Computed values

r2SCAN predicts that a Co$_{3}$Zn(110) slab in No. 123 (film 3.6 angstroms in thickness) has a surface energy of 2.04 J/m².

r2SCAN gives the (001) surface of YCu4 in I4/mmm (8.9 Å film) a density of states within about 0.2 eV of the Fermi level of 0.545 states/eV per atom.

Measurements on undoped AgInSe2 (I-42d) find a band gap of 1.23 eV (approximate value). HISS+SOC predicts that a substitutional Al impurity at the In site in AgInSe$_{2}$ in No. 166 (1/7 substitution) has a computed widest gap near the Fermi level of 0.712 eV and a computed gap between filled and empty levels of 0.712 eV.

r2SCAN gives a substitutional Ge impurity at the O site in alpha-Ga$_{2}$O$_{3}$ in No. 167 (1/24 substitution) a lattice constant a of 5.072 Å, a lattice constant c of 13.80 Å and a change in volume per atom of 8.588 %.

HSE06 gives a V$_{3}$Ru$_{4}$Zn(11$\bar{2}$0) slab in No. 166 (film 10.5 angstroms in thickness) (remark: doubtful: it includes the strain energy of another functional's geometry) a surface energy of 2.69 J/m².

PBEsol gives CaCr$_{2}$HfO$_{6}$ in No. 146 a largest spin moment on one atom of 2.350 μB.

r2SCAN gives a Sc$_{3}$GaN$_{4}$(010) slab in No. 12 (film 6.2 angstroms in thickness) an electron affinity of 2.20 eV.

PET-OMAD-S (machine-learned potential) gives Au$_{2}$Ag in No. 63 a volume of 16.8 Å³ per atom.

r²SCAN+rVV10+SOC predicts that a nanosheet of InSbTe$_{3}$ in No. 62 (N = 2 layers) has an electron effective mass of 0.31 electron masses.

r2SCAN gives the (11-20) surface of Rh2CoAl in P3m1 (8.0 Å film) a mean distance to the nearest neighbour of 2.446 Å, a distance between the film's outermost nuclei of 7.094 Å and a shortest distance between two atoms of 2.377 Å.

HSE06 predicts that a substitutional Si impurity at the Sb site in Na$_{4}$Ag$_{2}$PSb in No. 38 (1/4 substitution) (remark: doubtful: it includes the strain energy of another functional's geometry) has a substitution energy of 2.28 eV.

Measurements on YbGa (P4/mmm) find a volume of 22.97 Å³/atom (diffraction). PET-OMat-S (machine-learned potential) gives YbGa in Pm-3m a volume of 21.9 Å³ per atom.

HSE12s predicts that LaRhAsF in No. 129 has a density of states within about 0.2 eV of the Fermi level of 0.243 states/eV per atom.

r²SCAN+rVV10 gives Ag$_{2}$CuAsO$_{4}$ in No. 1 a computed widest gap near the Fermi level of 0.314 eV and a computed gap between filled and empty levels of 0.314 eV.

r2SCAN gives a neutral Zn-on-Ag antisite (14-fold site) in ScAg8Zn4 in C2/m (26-atom cell) a density of states within about 0.4 eV of the Fermi level of 0.413 states/eV per atom.

PBEsol predicts that Ti2VSi2Ge in Cmmm has a bulk modulus of 150 GPa.

HISS predicts that Hf2PtNiSi2 in R3m (remark: doubtful) has an electron effective mass of 0.92 electron masses.

r2SCAN gives the (101) surface of Sc3PdAg2 in P4/mmm (9.5 Å film) a mean distance to the nearest neighbour of 2.792 Å, a distance between the film's outermost nuclei of 8.435 Å and a shortest distance between two atoms of 2.645 Å.

r2SCAN predicts that a ZnAlPS(11$\bar{2}$0) slab in No. 160 (film 17.2 angstroms in thickness) has an electron affinity of 3.80 eV.

r²SCAN+rVV10 predicts that a HfRhNiSn(110) slab in No. 216 (film 9.0 angstroms in thickness) has a surface energy of 1.74 J/m².

r2SCAN gives a MgCrO$_{3}$(0001) slab in No. 148 (film 9.1 angstroms in thickness) a mean distance to the nearest neighbour of 1.893 Å, a distance between the film's outermost nuclei of 6.769 Å and a shortest distance between two atoms of 1.752 Å.

HSEsol predicts that a substitutional Cl impurity at the Se site (site 1 of 6) in TaMo$_{3}$Se$_{6}$Te$_{2}$ in No. 156 (1/18 substitution) (remark: doubtful) has a net spin moment of the cell of 3.434 μB.

MACE-MPA-0 (machine-learned potential) gives the (001) surface of SrCa3Rh in P-1 (7.0 Å film) a surface energy of 0.37 J/m².

PET-OMat-S (machine-learned potential) gives Sc$_{2}$MnGe$_{2}$ in No. 127 (remark: not the ground state) a formation energy of -0.64 eV per atom.